Computed values

| crystal | space group | system | theory | remark | result | lab value |
|---|---|---|---|---|---|---|
| Zn$_{2}$MgO$_{3}$ | #156 | at p = 5 GPa | r²SCAN | - | average κ$_{L}$ at 300 K 38.97 W/m·K; lattice thermal conductivity perpendicular to the c axis at 300 K 42.41 W/m·K; κ$_{L}$,c(300 K) 32.08 W/m·K; average κ$_{L}$ at 300 K (isotopically pure) 42.40 W/m·K | - |
| NiCo$_{3}$Fe$_{8}$ | #12 | - | GGA-PBEsol | - | density of states within about 0.4 eV of the Fermi energy 0.850 states/eV per atom; DOS spin polarization near E$_{F}$ -43.24 %; G$_{VRH}$ 90.62 GPa; Young's modulus (Voigt–Reuss–Hill average) 238.1 GPa; Γ-point frequency of the computational cell's topmost phonon branch 322.1 1/cm; maximum spin magnetic moment on a single atom 2.615 Bohr magnetons | - |
| AlRhRuMo$_{5}$ | #25 | - | r²SCAN | - | cell volume per atom 14.9 Å³/atom | - |
| AlAuSSe | #6 | at the lattice parameters of InAlSSe | rVV10 | doubtful: a control may not isolate what it is meant to, or may not be quite as described | lowest zone-centre optic mode frequency (negative when imaginary) 15.29 1/cm | - |
| Sc4Se5S | Pm | - | r²SCAN | - | E$_{form}$ -1.99 eV per atom | - |
| Nb2VFe3Ir3Ni3 | P-1 | - | GGA-PBEsol | doubtful | enthalpy of mixing ΔH$_{mix}$ from the Pmmm end members VFeIrNi and NbFeIrNi 10.30 meV per atom; Hill-averaged Poisson ratio 0.277; longitudinal wave velocity of the polycrystalline aggregate 5.844 km s⁻¹; polycrystalline shear wave velocity 3.247 km s⁻¹; Debye temperature Θ$_{D}$ from the average sound velocity 462.0 K | - |
| Cu$_{2}$LaMg | #194 | - | AM05+SOC | doubtful: it includes the strain energy of another functional's geometry | E$_{form}$ -0.11 eV per atom | - |
| Te | P3121 | -0.5% uniaxial strain along [0001] | GGA-PBEsol | doubtful: it relaxed to a cell whose proportions differ from the given one's by over 8% | E$_{strain}$ 0.134 meV per atom; uniaxial stress (tension positive) -0.268 GPa | - |
| NbZrCN | #51 | - | r2SCAN+rVV10 | doubtful: it includes the strain energy of another functional's geometry | E$_{form}$ -1.28 eV per atom | - |
| GaN | #36 | - | SCAN0 | - | calculated bandgap 4.04 eV | GaN (P63mc): band gap = 3.3 eV (298 K) |
| ZrCoBi | F-43m | - | HSE | - | calculated bandgap 1.32 eV | - |
| Al$_{2}$BeTe$_{3}$Se | #1 | [100] axis strained uniaxially by +3% | GGA-PBEsol | - | lowest zone-centre optic mode frequency (negative when imaginary) 72.36 1/cm; average high-frequency dielectric constant 7.950; directionally averaged long-wavelength refractive index 2.820 | - |
| Bi2O2Te | I4/mmm | +3% uniaxial strain along [001] | r²SCAN | - | a-axis lattice constant 3.965 Å; c-axis lattice parameter 13.18 Å; density ρ 9.262 g/cm³; avg. NN distance r$_{NN}$ 2.568 Å; shortest Bi nearest-neighbour distance 2.343 Å; maximum distance from Bi to its first-shell neighbors 2.343 Å | unstrained Bi2O2Te (tetragonal layered, I4/mmm): a = 3.98, c = 12.7 Å |
| Cu6InSn | Fm-3m | - | GGA-PBEsol | - | K$_{0}$ 133 GPa | - |
| NiPt$_{2}$Co | #10 | under biaxial strain of +1.2% in the (001) plane | r²SCAN | - | maximum distance from Pt to its first-shell neighbors 2.741 Å; strain perpendicular to the (001) plane -0.775 % | - |
| AlZn$_{2}$YSi | #44 | - | r2SCAN-L | - | density of states within about 0.2 eV of the Fermi energy 0.336 states/eV per atom | - |
| InGa4P3As2 | Imm2 | - | r2SCAN+D4 | - | harmonic mean of the directional hole effective masses 0.191 m_0 | - |
| ZnCd2C3N6 | C2/m | -1% biaxial strain in the (010) plane | PET-MAD-S 1.6 (machine-learned potential) | - | E$_{strain}$ 1.614 meV per atom; mean in-plane stress σ$_{∥}$ (positive = tensile) -2.131 GPa | - |
| Cd$_{5}$MgS$_{4}$TeSe | #8 | - | HSE | - | calculated bandgap 1.56 eV | - |
| PdP$_{2}$O$_{6}$ | #53 | [100] axis strained uniaxially by -1.5% | MACE-MPA-0 (machine-learned potential) | - | lowest zone-centre optic mode frequency (negative when imaginary) 46.29 1/cm | - |
| Rb₂NaScCl₆ | #225 | keeping the Rb₂NaAlCl₆ lattice | r²SCAN | - | onset energy of strong light absorption (abs. coeff. 10/μm) 4.808 eV; reflectance at 589 nm 8.173 %; refractive index n (λ = 589 nm) 1.801; imaginary refractive index (589 nm) 0.000; refractive index n (λ = 193 nm) 2.125; imaginary refractive index (193 nm) 0.256 | - |
| MgCs$_{2}$IBr$_{3}$ | #71 | - | evGW0@r2SCAN | - | calculated bandgap 5.98 eV | - |
| RhIr$_{5}$Si$_{4}$ | #12 | - | MACE-MPA-0 (machine-learned potential) | - | E$_{form}$ -0.63 eV per atom | - |
| Au$_{3}$B$_{2}$ | #167 | - | GGA-PBEsol | - | density ρ 15.28 g/cm³; avg. NN distance r$_{NN}$ 2.044 Å; a-axis lattice constant 5.736 Å; c-axis lattice parameter 14.02 Å; average Au-site bond length (4 nearest neighbors) 2.385 Å | - |
| Bi$_{3}$Mg$_{4}$Cs | #123 | - | HSE03 | - | calculated smallest direct gap 1.154 eV | - |
| Cd$_{2}$Rb$_{2}$SSe$_{2}$ | #12 | - | GGA-PBEsol | doubtful | harmonic mean of the directional hole effective masses 0.583 m_0 | - |
| SnC | P3m1 | +0.8% biaxial strain in the (0001) plane | HSE | - | calculated smallest direct gap 1.553 eV | - |
| Al$_{5}$PtIn | #123 | - | MACE-MPA-0 (machine-learned potential) | - | cell volume per atom 18.3 Å³/atom | - |
| rutile NbO$_{2}$ | #136 | at the lattice parameters of MoO$_{2}$ | HSE | - | density of states within about 0.2 eV of the Fermi energy 0.493 states/eV per atom | - |
| Al$_{2}$BiLaO$_{6}$ | #146 | - | r2SCAN+D4 | - | lowest zone-centre optic mode frequency (negative when imaginary) 82.19 1/cm; average high-frequency dielectric constant 5.067; directionally averaged long-wavelength refractive index 2.251; linear birefringence (e-ray index minus o-ray index) -0.044 | - |
| NbWS$_{2}$Se$_{2}$ | #187 | - | optB88-vdW | - | cell volume per atom 20.4 Å³/atom | - |
| MoP | #109 | - | r²SCAN | - | lowest zone-centre optic mode frequency (negative when imaginary) 148.3 1/cm; ab-plane electron-phonon resistivity at 300 K 30.93 μΩ-cm; e-ph resistivity at 300 K (I ∥ c) 24.43 μΩ-cm; total EPC strength λ 0.570; 300 K electron mean free path 4.460 nm | - |